First-principles data

[DSH] LuFCl₂ (space group No. 15), at a pressure of 12 GPa: calculated band gap = 7.80 eV
[SCAN] NbRh₃ (space group No. 221): calculated band gap = 0.00 eV
[DFT (PBEsol)] Y₂La₄Pd₃Pt₃ (space group No. 139): compression modulus = 93 GPa
[HSE06 hybrid DFT] GaIn₄P₂As₃ (space group No. 119): calculated minimum vertical band gap = 0.820 eV
[CHGNet 0.3.0 (machine-learned potential)] Pb₂SnSTe₂ (space group No. 156), at a pressure of 1.5 GPa (remark: without LO-TO splitting): highest-frequency Γ mode without LO–TO splitting = 147 cm^-1
[HSE06 hybrid DFT] Li₂InAlSeS₃ (space group No. 1), biaxial ε∥ = +0.8%, (001) plane: largest Li–ligand distance in the first coordination shell = 2.573 Å, out-of-plane strain normal to (001) = -0.971 %
[DFT (PBEsol)] AgCuAl2Te4 (space group I-42m): average volume per atom = 28.3 A^3/atom
[DFT (PBEsol)] CaTaNO₂ (space group No. 99): formation energy per atom = -2.43 eV per atom
[WC] Ta₂CrMn₂Co (space group No. 12): density of states N(E) averaged over approximately EF ± 0.4 eV = 1.258 states/eV per atom
[BLYP] ScRhNiZn (space group No. 216) (remark: doubtful: the average over energy may be far from the value at the Fermi level itself, and can even change the other way): density of states N(E) averaged over approximately EF ± 0.2 eV = 0.583 states/eV per atom
[AK13] Ca₂SnGeSe₄ (space group No. 10): effective mass of electrons = 0.38 m_0
[HSE06+BSE] Al₂SSe₂ (space group No. 9): index of refraction at 589 nm (excitons included) = 2.560
[DFT (PBEsol)] Ir₂NiPt₂ (space group No. 166): average volume per atom = 13.8 A^3/atom
[MACE-MPA-0 (machine-learned potential)] ordered V₃W₀.₅Mo₀.₅ (space group No. 38): compression modulus = 221 GPa
[HSE06 hybrid DFT] zirconium disulphide (space group No. 29): calculated band gap = 1.76 eV [observed: ZrS2 (P-3m1): band gap 1.78 eV (single crystal, optical absorption)]
[MS2] Ga₃B₂NAs₄ (space group No. 160), same cell size and shape as Ga₃B₂NP₄: density of states N(E) averaged over approximately EF ± 0.2 eV = 0.068 states/eV per atom